- Ba4Sn (No. 87): HSE bulk modulus 11 GPa
- WSBr4 (tungsten sulfide tetrabromide) (No. 2): LDA (remark: doubtful) hole mass (harmonic mean over directions) 1.856 m_e
- MgMoN2 (P63mc): SCAN hole mass (harmonic mean over directions) 0.705 m_e
- C22H24S2 (No. 2), under an applied pressure of 3 GPa: rVV10 mean electron mass 5.45 electron masses
- B4SrV (No. 191), at the lattice parameters of SrTiB4: r²SCAN density of states within about 0.2 eV of the Fermi level 0.401 states/eV per atom
- AgF6S16Sb (No. 15), under an applied pressure of 2 GPa: HSE06+D3(BJ) volume 19 Å³ per atom [observed: AgF6S16Sb (C2/c) at ambient pressure: volume = 21.92 Å³/atom (diffraction)]
- C13H6F4O4Se (P212121): HSE06+D3(BJ) lowest optical phonon at the zone centre (negative if imaginary) 10.84 cm⁻¹
- Cd7Cu (No. 69): PET-OMat-S (machine-learned potential) energy of formation 0.1 eV per atom
- CdHgSSe (No. 156), (0001) plane strained biaxially by -1.6%: MACE-MPA-0 (machine-learned potential) energy relative to the unstrained cell 3.405 meV/atom, mean in-plane stress, positive in tension -1.207 GPa
- Pb2O3 (dilead trioxide) (No. 14): HSE energy of formation -0.9 eV per atom [observed: formation enthalpy = -491.7 kJ/mol (298 K)]
- LaP2Sc (No. 166): MACE-MPA-0 (machine-learned potential) volume 23 Å³ per atom
- GeHfN2O (No. 9), (001) plane strained biaxially by -1%: ωB97X calculated smallest direct gap 9.276 eV
- Ba2SnTe5 (Cm): TM density of states within about 0.2 eV of the Fermi level 0.079 states/eV per atom
- Ir3NiSi2 (No. 69): r²SCAN volume 14 Å³ per atom
- Ag6Au2Fe (No. 12): r²SCAN calculated band gap 0.0 eV
- CoFeRu2 (No. 123): PET-OMat-S (machine-learned potential) lowest optical phonon at the zone centre (negative if imaginary) 129.6 cm⁻¹